DFT results

According to MACE-MPA-0 (machine-learned potential), Ta2RuAl3 (P63/mmc) has a formation energy of -0.45 eV/atom.

According to optPBE-vdW, Ba3Ti2O6 (I4/mmm) (remark: doubtful: it includes the strain energy of another functional's geometry) has a formation energy of -3.10 eV/atom.

At the DFT-PBEsol level, Pd₄RhSc₅ (#123) shows a formation energy of -0.92 eV/atom.

At the r²SCAN+SOC level, Al₃Zr₅ (#140) (remark: doubtful: it includes the strain energy of another functional's geometry) shows a formation energy of -0.42 eV/atom. As measured, Al3Zr5 (I4/mcm) has a formation enthalpy of -384 kJ/mol, or -0.4975 eV/atom (Knudsen effusion).

According to DFT-PBEsol, CrZrGe (#189) has a formation energy of -0.52 eV/atom.

At the MACE-MPA-0 (machine-learned potential) level, Au₄Pd₃ (#71) shows a formation energy of -0.08 eV/atom.

According to mBEEF, Ni10Al2Se3S (Amm2) (remark: doubtful: it includes the strain energy of another functional's geometry) has a formation energy of -0.45 eV/atom.

According to PET-OMat-S (machine-learned potential), Rh₃Ru₄ (#176) has a formation energy of 0.00 eV/atom.

According to DFT-PBEsol, Ti2TaGe2 (P4/mbm) has a formation energy of -0.68 eV/atom.

According to PET-OMat-S (machine-learned potential), rock-salt CrN (Fm-3m) (remark: not the ground state) has a formation energy of -0.44 eV/atom. In experiments on it, the formation enthalpy is -117.15 kJ/mol (single crystal, 298.15 K, equilibrium nitrogen pressures).

At the DFT-r2SCAN level, Ga₅HfMg₂ (#139) shows a formation energy of -0.22 eV/atom.

At the DFT-HSE06 level, AlVSc₂O₆ (#146) shows a formation energy of -3.32 eV/atom.